Computed values

formula & space group & measured & method & remark & calculated band gap [eV] \\
\hline
Sr$_{2}$Au$_{6}$Sn & Fm$\bar{3}$m & - & r2SCAN meta-GGA & - & 0.00 \\
BaAsO3 & P1 & - & HSE06 hybrid DFT & - & 4.93 \\
ZnGaSn2 & P4/mmm & - & r2SCAN meta-GGA & - & 0.00 \\
LiTiV2O6 & P1 & - & r2SCAN+U & - & 0.87 \\
La$_{2}$GeNbN$_{5}$ & Cmc2$_{1}$ & - & HSE06 hybrid DFT & - & 1.43 \\
Cs2Sr2PuO6 & C2/m & - & HSE06 hybrid DFT & - & 2.67 \\
BaCrS3 & P63/mmc & - & HSE06 hybrid DFT & - & 0.00 \\
C$_{12}$H$_{6}$Cl$_{4}$ & C2/c & - & HSE06 hybrid DFT & - & 4.00 \\
AgHf2S4 & Fd-3m & - & HSE06 hybrid DFT & - & 0.00 \\
Cs$_{3}$Na$_{2}$NpS$_{6}$ & C2/m & - & HSE06 hybrid DFT & - & 1.75 \\
CuZnF$_{4}$ & C2/c & - & r2SCAN meta-GGA & - & 2.06 \\
inverse spinel nickel cobaltite & Imma & - & HSE06 hybrid DFT & - & 0.84 \\
stannite copper manganese tin selenide & - & Cu2MnSnSe4 (kesterite, I-4): band gap 0.88 eV (direct) & HSE06 hybrid DFT & - & 0.86 \\
copper germanium sulfide (Cu$_{2}$GeS$_{3}$) & Fdd2 & Cu2GeS3 (Cc): band gap 1.59 eV (exciton photoluminescence) & r2SCAN meta-GGA & - & 0.25 \\
AuSnS$_{2}$ & R$\bar{3}$m & - & r2SCAN+rVV10 & - & 0.00 \\
CsTb$_{5}$S$_{8}$ & C2/m & - & HSE06 hybrid DFT & 4f levels left out & 2.98 \\
C$_{8}$H$_{14}$CdCl$_{2}$N$_{6}$O$_{2}$ & P$\bar{1}$ & - & HSE06 hybrid DFT & - & 5.36 \\
LiTlCeBr6 & P-31c & - & HSE06 hybrid DFT & - & 1.66 \\
C$_{7}$H$_{9}$BrCuN & C2/c & - & HSE06 hybrid DFT & - & 2.72 \\
K6SnBr8 & R-3 & - & HSE06 hybrid DFT & - & 4.25 \\
BaPdPtSn$_{2}$ & I$\bar{4}$m2 & - & r2SCAN meta-GGA & - & 0.00 \\
Cs4PbO3 & P21 & - & HSE06 hybrid DFT & - & 2.87 \\
PdTeS & C2/m & - & r2SCAN meta-GGA & - & 0.00 \\
Ac$_{2}$MnSnO$_{6}$ & C2/m & - & HSE06 hybrid DFT & - & 3.02 \\